Calculated properties

stishovite (silicon dioxide) | GW (G0W0@PBE) | calculated direct band gap: 7.503 eV [experiment: optical gap 8.75 eV (single crystal, 290 K, optical absorption threshold)]
GaVS4 in Cmcm, -0.8% biaxial strain in the (001) plane | DFT (PBE) | calculated direct band gap: 0.465 eV
Sn4SSeTe2 in Pm, No. 6, (001) plane strained biaxially by +1.6% | HSE06 hybrid DFT | calculated direct band gap: 1.268 eV
zinc tin trioxide (ZnSnO3) in C2/m, No. 12, under uniaxial strain of +1.5% in the [001] direction | HSE06@PBE | calculated direct band gap: 2.389 eV [experiment: unstrained ZnSnO3 (R-3): optical gap 3.7 eV (at an unstated temperature, by optical absorption)]
CaYScTe2Se2 in P2/m | revPBE | calculated direct band gap: 0.614 eV
InGaSe2 in R3m, +4.5% uniaxial strain along [1-100] | r²SCAN+rVV10 | calculated direct band gap: 0.482 eV
Mg3ZnO4 in Pm-3m, No. 221, under uniaxial strain of -1.2% in the [111] direction | GW (G0W0@PBE) | calculated direct band gap: 5.509 eV
Cs4BiTaCl12 in R-3m, No. 166, (0001) plane strained biaxially by -0.5% | PW91 | calculated direct band gap: 1.132 eV